According to PBEsol, Ge₃Si₃N₈ (Imm2) (+2% (001) biaxial strain) has a volume per atom of 9 A^3/atom.
At the PBEsol level, Cd₂Zn₃S₄Se (R3m) shows a heat of formation of -0.7 eV per atom.
According to LAK, W₃GeSi₅ (Fmm2) (-1% [001] uniaxial strain) (remark: doubtful) has a D(E) averaged from about 0.2 eV below to about 0.2 eV above E_F of 0.065 states/eV per atom.
At the PET-OMAD-S (machine-learned potential) level, Cu4SbAs (P4mm) (+1% uniaxial strain along [100]) shows a volume per atom of 15 A^3/atom.
At the PBEsol level, an isolated sheet of SnGeSe₄ (biaxial in-plane strain ε = -1.2%) (remark: without LO-TO splitting) shows a highest optical phonon frequency at Γ of 289 cm^-1.
According to PBE, CaSb₂O₆ (Fm-3m) has a volume per atom of 13 A^3/atom. Experimentally, CaSb2O6 (P-31m) has a volume of 13.27 Å³/atom (294 K, diffraction).
According to LDA, HfZrTi₂O₈ (P2) has a reciprocal of the direction-averaged inverse hole effective mass of 1.682 m_e.
According to optB88-vdW, LaTaO₄ (Cmmm) has a computed band gap E_g of 2.2 eV.